With HISS, we obtain for the neutral Se_S defect (site 2 of 2) in a sheet of Pt3TeS4Se (simulation box of 36 atoms) a theoretical widest band gap in the vicinity of the Fermi level of 2.491 eV and a theoretical energy gap between occupied and unoccupied states of 2.491 eV.
Calculations on the neutral Se_i defect in W2Se3Te [P-6m2] (simulation box of 48 atoms) with DFT-LDA yield a theoretical widest band gap in the vicinity of the Fermi level of 0.560 eV and a theoretical energy gap between occupied and unoccupied states of 0.560 eV.
With mBEEF, we obtain for Zr2TiS2Se4 [P3m1] a theoretical widest band gap in the vicinity of the Fermi level of 0.340 eV and a theoretical energy gap between occupied and unoccupied states of 0.340 eV.
Calculations on Ge substituting for V in scheelite-type LuVO4 [I41/a] (1 in 4) with r2SCAN+D3(BJ) yield a theoretical widest band gap in the vicinity of the Fermi level of 2.771 eV and a theoretical energy gap between occupied and unoccupied states of 0.000 eV. In the lab, undoped LuVO4 (I41/amd) shows a band gap of 3.8 eV (single crystal).
Calculations on the Sb_S defect (site 2 of 3) in Y3CuSiS7 [P63] (1-in-14 replacement) with HSE06 hybrid DFT yield a theoretical widest band gap in the vicinity of the Fermi level of 1.192 eV, a theoretical energy gap between occupied and unoccupied states of 0.627 eV, a total spin moment per cell of 1 μ_B and a largest on-site spin moment of 0.239 μ_B.
Calculations on ScIn6AlN8 [C2/m] with RS-DDH yield a theoretical widest band gap in the vicinity of the Fermi level of 1.552 eV and a theoretical energy gap between occupied and unoccupied states of 1.552 eV.
Calculations on the Se_S defect (site 4 of 4) in TaS4 [C2/c] (1-in-32 replacement) with DD-RSH-CAM+SOC yield a theoretical widest band gap in the vicinity of the Fermi level of 1.459 eV and a theoretical energy gap between occupied and unoccupied states of 1.459 eV.
With B3LYP, we obtain for the Sn_As defect in BaZrAs2O8 [C2/m] (1-in-8 replacement) a theoretical widest band gap in the vicinity of the Fermi level of 3.109 eV, a theoretical energy gap between occupied and unoccupied states of 2.725 eV, a total spin moment per cell of 1 μ_B and a largest on-site spin moment of 0.820 μ_B.
Calculations on Sb6S2Se4Te3 [P1] with HSE06+D3(BJ) yield a theoretical widest band gap in the vicinity of the Fermi level of 0.570 eV and a theoretical energy gap between occupied and unoccupied states of 0.570 eV.
With HISS, we obtain for stannite Cu2CdSnTe4 (remark: doubtful) a theoretical widest band gap in the vicinity of the Fermi level of 1.149 eV.
Calculations on the neutral V_B defect in a sheet of B2S2O9 (simulation box of 52 atoms) with HSE06 hybrid DFT yield a theoretical widest band gap in the vicinity of the Fermi level of 5.200 eV, a theoretical energy gap between occupied and unoccupied states of 0.494 eV, a total spin moment per cell of 3 μ_B and a largest on-site spin moment of 0.856 μ_B.
With HSE06 hybrid DFT, we obtain for the neutral Y_Ru defect (site 1 of 2) in Y3RuO6 [R-3] (simulation box of 40 atoms) (remark: doubtful) a theoretical widest band gap in the vicinity of the Fermi level of 1.459 eV.
Calculations on Ga5AlN4P2 [R3] with DFT (PBEsol) yield a theoretical widest band gap in the vicinity of the Fermi level of 0.423 eV and a theoretical energy gap between occupied and unoccupied states of 0.423 eV.
With PBEsol+D3(BJ), we obtain for Cd substituting for Sn in La2Sn2O7 [Fd-3m] (1 in 8) a theoretical widest band gap in the vicinity of the Fermi level of 2.311 eV and a theoretical energy gap between occupied and unoccupied states of 0.073 eV. Experimentally, undoped La2Sn2O7 (pyrochlore, Fd-3m) has a band gap of 4.3 eV.
With evGW0@r2SCAN, we obtain for the neutral Te_i defect in CdZn4Te5 [Cm] (simulation box of 30 atoms) a theoretical widest band gap in the vicinity of the Fermi level of 1.898 eV and a theoretical energy gap between occupied and unoccupied states of 1.898 eV.
Calculations on the neutral V_In defect (site 2 of 2) in In3Al2N5 [R-3m] (simulation box of 40 atoms) with DD-r2SCANH yield a theoretical widest band gap in the vicinity of the Fermi level of 2.053 eV, a theoretical energy gap between occupied and unoccupied states of 0.000 eV, a total spin moment per cell of 3 μ_B and a largest on-site spin moment of 0.187 μ_B. Experimentally, Al0.40In0.60N (alloy, P63mc) has an optical gap of 2.3 eV (film, 298 K, apparent gap, high residual carrier concentration, optical transmittance).
With HSE06 hybrid DFT, we obtain for the Ag_Cu defect in CuNO3 [R-3c] (1-in-8 replacement) a theoretical widest band gap in the vicinity of the Fermi level of 1.590 eV and a theoretical energy gap between occupied and unoccupied states of 1.590 eV.
With DD-RSH-CAM, we obtain for Cl substituting for O (site 2 of 3) in Sr2ScNbO6 [P21/c] (1 in 24) (remark: doubtful: the result may have an error that comes from the set-up or the analysis) a theoretical widest band gap in the vicinity of the Fermi level of 5.017 eV.
Calculations on the Ti_In defect in Ra2CuInO4 [P4/mmm] (1-in-4 replacement) with HSE06 hybrid DFT yield a theoretical widest band gap in the vicinity of the Fermi level of 3.027 eV and a theoretical energy gap between occupied and unoccupied states of 0.000 eV.
Calculations on the Ge_P defect in GaAl2PSb2 [Cm] (1-in-6 replacement) with HSE06 hybrid DFT yield a theoretical widest band gap in the vicinity of the Fermi level of 1.234 eV and a theoretical energy gap between occupied and unoccupied states of 0.000 eV.
With r2SCAN meta-GGA, we obtain for the O_F defect (4-fold site) in Rb2KMnF6 [I4/m] (1-in-18 replacement) a theoretical widest band gap in the vicinity of the Fermi level of 1.143 eV and a theoretical energy gap between occupied and unoccupied states of 1.143 eV.
With r2SCAN meta-GGA, we obtain for the As_Te defect (site 2 of 3) in Cd3SeTe2 [C222] (x_As = 25%) a theoretical widest band gap in the vicinity of the Fermi level of 0.794 eV and a theoretical energy gap between occupied and unoccupied states of 0.000 eV.
Calculations on a sheet of Ga2TeSe with DFT-LDA yield a theoretical widest band gap in the vicinity of the Fermi level of 1.365 eV and a theoretical energy gap between occupied and unoccupied states of 1.365 eV.
Calculations on SnB2TiO6 [R-3] with LAK yield a theoretical widest band gap in the vicinity of the Fermi level of 2.292 eV and a theoretical energy gap between occupied and unoccupied states of 2.292 eV.
Calculations on In substituting for Tl in TlC4O2F2 [P-1] (1 in 4) with SCAN+rVV10 yield a theoretical widest band gap in the vicinity of the Fermi level of 2.519 eV and a theoretical energy gap between occupied and unoccupied states of 2.519 eV.
Calculations on the neutral V_Ge defect (site 3 of 5) in SiGe5N8 [Pm] (simulation box of 28 atoms) with HSEsol (remark: doubtful) yield a theoretical widest band gap in the vicinity of the Fermi level of 1.337 eV.
With DD-r2SCANH, we obtain for the As_Bi defect in SrBiNO5 [P1] (1-in-4 replacement) a theoretical widest band gap in the vicinity of the Fermi level of 4.514 eV and a theoretical energy gap between occupied and unoccupied states of 4.514 eV.
With HSE06+D3(BJ), we obtain for a neutral Ga vacancy (site 3 of 4) in Ga4Se3S [Pmc21] (32-atom cell) (remark: doubtful: the cells may be in different spin or electronic states, so their differences needn't come from the stated change) a theoretical widest band gap in the vicinity of the Fermi level of 1.764 eV.
Calculations on Se substituting for I in ICl [Cmcm] (1 in 16) with DD-r2SCANH yield a theoretical widest band gap in the vicinity of the Fermi level of 2.316 eV, a theoretical energy gap between occupied and unoccupied states of 2.316 eV, a total spin moment per cell of 1 μ_B and a largest on-site spin moment of 0.545 μ_B.
With r2SCAN meta-GGA, we obtain for the I_S defect (site 2 of 3) in Ag3PS4 [Pmn21] (1-in-16 replacement) a theoretical widest band gap in the vicinity of the Fermi level of 0.453 eV and a theoretical energy gap between occupied and unoccupied states of 0.453 eV. In the lab, undoped Ag3PS4 (Pmn21) shows a band gap of 2.43 eV (powder, diffuse reflectance).
Calculations on Cl substituting for O (4-fold site) in KCrS2O8 [P-3] (1 in 24) with GW (G0W0 from r2SCAN) yield a theoretical widest band gap in the vicinity of the Fermi level of 3.180 eV and a theoretical energy gap between occupied and unoccupied states of 3.180 eV.
Calculations on the neutral V_P defect (site 1 of 4) in Ga3AlP4 [P-1] (simulation box of 32 atoms) with HSE06 hybrid DFT yield a theoretical widest band gap in the vicinity of the Fermi level of 0.430 eV and a theoretical energy gap between occupied and unoccupied states of 0.000 eV.